monoclinic CaSrSb4O8 (space group No. 8) by HSE06+D3(BJ) => calculated band gap 3.77 eV
triclinic C10H6Cl2N2S2 (space group No. 2), at 1 GPa by TASK => calculated band gap 3.03 eV
monoclinic Sn2MgSe3 (space group No. 12), ordered, space group C2/m by GGA-PBEsol => calculated band gap 0.27 eV
V9Cr4 (space group R-3m) by HSE => calculated band gap 0.00 eV
monoclinic Ga2In2Au7 (space group No. 12), -1% isotropic strain within the (001) plane by r²SCAN => calculated band gap 0.00 eV
α-NbO2 (space group I41/a) by HSE => calculated band gap 1.51 eV [lab value: band gap = 0.88 eV]
SrCuO2 (space group Cmcm), +3.38% shear strain between [001] and [100] by LDA => calculated band gap 0.00 eV [lab value: SrCuO2 (Cmcm): optical gap = 1.42 eV (roughly, for light polarised along the Cu–O chains, at 300 K, by optical absorption and photoreflectance, on a single crystal)]
Rb2Au2SeS5 (space group C2), on the lattice of K2Au2SeS5 by HSE => calculated band gap 2.71 eV
monoclinic Pt2PdAsTe (space group No. 11) by rMS-RPBEl => calculated band gap 0.00 eV
C8H10N14O4 (space group P-1), -2% biaxial strain in the (001) plane by PBEsol0 => calculated band gap 3.79 eV
tetragonal CaB2S4 (space group No. 87) by rVV10 => calculated band gap 2.70 eV
orthorhombic CrZrHf2N4 (space group No. 47) by HSE12s => calculated band gap 0.00 eV
L12 AgPt3 (space group No. 221), under uniaxial strain of +1% in the [110] direction by HSEsol => calculated band gap 0.00 eV
triclinic C4H5BrClN3 (space group No. 2), at 0.5 GPa by PBEsol+D3(BJ) => calculated band gap 2.27 eV
tetragonal In2Zn5S8 (space group No. 119), under uniaxial strain of +1.6% in the [110] direction by HSE => calculated band gap 2.62 eV [lab value: unstrained In2Zn5S8 (hexagonal): band gap = 2.84 eV]
trigonal AlInSbAs (space group No. 156) by r²SCAN => calculated band gap 0.33 eV
tetragonal HgMgGe2P4 (space group No. 82), under uniaxial strain of +1.2% in the [001] direction by WC => calculated band gap 1.08 eV
trigonal Bi5SbS4Te5 (space group No. 156), -1% isotropic strain within the (0001) plane by LDA => calculated band gap 0.15 eV
triclinic C9H6FNO3S (space group No. 2) by HSE06+D3 => calculated band gap 4.17 eV
tetragonal PtTiGe (space group No. 129), +0.75% isotropic strain within the (001) plane by HSE => calculated band gap 0.00 eV
tetragonal Cu2BaO2 (space group No. 141) by GLLB-SC => calculated band gap 3.48 eV
rhombohedral Ga2Ru3Ta3 (space group No. 160) by HSEsol => calculated band gap 0.00 eV
triclinic nitrogen (space group No. 2), under uniaxial strain of -1.5% in the [010] direction by HSE06+D3(BJ) => calculated band gap 8.89 eV [lab value: N2 (Pa-3): optical gap = 8.5 eV (film, 6 K, VUV absorption)]
tetragonal ScLaOS2 (space group No. 129) by vdW-DF2 => calculated band gap 0.47 eV
rhombohedral ZnSnEu3Te5 (space group No. 160), at 2 GPa by r²SCAN => calculated band gap 0.00 eV
monoclinic Pt5S (space group No. 12) by HISS => calculated band gap 0.00 eV
MnFe5Co2 (space group I4/mmm) by LDA => calculated band gap 0.00 eV
tetragonal IrLaMgGe2 (space group No. 119), under uniaxial strain of +3.6% in the [001] direction, other dimensions fixed by LDA => calculated band gap 0.00 eV
monoclinic aluminum niobate (space group No. 12), under uniaxial strain of +1.5% in the [010] direction by HSE => calculated band gap 5.17 eV
orthorhombic Zr2LaKO6 (space group No. 38) by GGA-PBEsol => calculated band gap 3.19 eV
NbAu5 (space group Cmmm), -1% biaxial strain in the (001) plane by HSE => calculated band gap 0.00 eV
monoclinic GaPd2 (space group No. 12) by BEEF-vdW => calculated band gap 0.00 eV